Calculated properties

When Pd7SbAs2 in I4/mmm, no. 139 is calculated with DFT-r2SCAN, the energy of formation is -0.38 eV/atom.

When Li2HgPb in Fm-3m, no. 225 is calculated with r2SCAN+rVV10, the energy of formation is -0.33 eV/atom.

When TmNi4Cd in F-43m, no. 216 is calculated with DFT-r2SCAN, the energy of formation is -0.35 eV/atom.

When Sr2Fe3Sb(PO4)6 in R3 is calculated with r2SCAN+U+rVV10, the energy of formation is -2.44 eV/atom.

We ran r2SCAN+rVV10 on Si2SeS in P21/m and found that its energy of formation is -0.21 eV/atom.

When Bi2CuSe3Cl in P2_1/m, no. 11 is calculated with r2SCAN+rVV10, the energy of formation is -0.52 eV/atom.

When CdGa4As4S in R3m, no. 160 is calculated with HSE06+D3, the energy of formation is -0.48 eV/atom.

We ran DFT-r2SCAN on Mn3Fe in Pmmm, no. 47 and found that its energy of formation is 0.04 eV/atom.

When TbBiSe3 in R3m is calculated with DFT-r2SCAN, the energy of formation is -1.28 eV/atom.

When CuAgSn in P6_3/mmc, no. 194 is calculated with vdW-DF3-opt2, the energy of formation is 0.09 eV/atom.

When MgCd2ZnSe4 in I-42m, no. 121 is calculated with r2SCAN+rVV10, the energy of formation is -0.92 eV/atom.

When Mg4Mo2O9 in P-3c1, no. 165 is calculated with DFT-HSE06, the energy of formation is -2.35 eV/atom.

We ran HSE06+D3 on Cu2InAlTe4 in I-4 and found that its energy of formation is -0.37 eV/atom.

We ran DFT-r2SCAN on Sc5Si2Se2 in Cmce and found that its energy of formation is -1.25 eV/atom.

When AgMg2AlTe4 in I-42m is calculated with DFT-r2SCAN, the energy of formation is -0.74 eV/atom.

We ran DFT-r2SCAN on Ra4Hf3TiO12 in P4/mmm and found that its energy of formation is -3.49 eV/atom.

We ran r2SCAN+rVV10 on Co4InAs3 in Imm2, no. 44 and found that its energy of formation is -0.15 eV/atom.

When CaPt3Ge in P4mm, no. 99 is calculated with r2SCAN+rVV10, the energy of formation is -0.81 eV/atom.

When Ti2Mn in I4/mmm, no. 139 is calculated with DFT-r2SCAN, the energy of formation is -0.06 eV/atom.

We ran DFT-r2SCAN on Ca2NdNbO6 in Pc, no. 7 and found that its energy of formation is -3.35 eV/atom.

We ran DFT-r2SCAN on L12 zirconium trialuminide in Pm-3m, no. 221 and found that its energy of formation is -0.50 eV/atom. When ZrAl3 (D023 tetragonal (tI16), I4/mmm) is measured, the formation enthalpy is -206.4 kJ/mol (298 K, solution calorimetry in liquid Al).

When Ta2Co3Ge in P6_3/mmc, no. 194 is calculated with DFT-r2SCAN, the energy of formation is -0.23 eV/atom.

When Al2GeS in I-42d is calculated with r2SCANh, the energy of formation is -0.52 eV/atom.

We ran r2SCAN+rVV10 on hibonite (calcium hexaaluminate) and found that its energy of formation is -3.37 eV/atom. Measurements on it find a formation enthalpy of -10700 kJ/mol (hibonite, 298 K).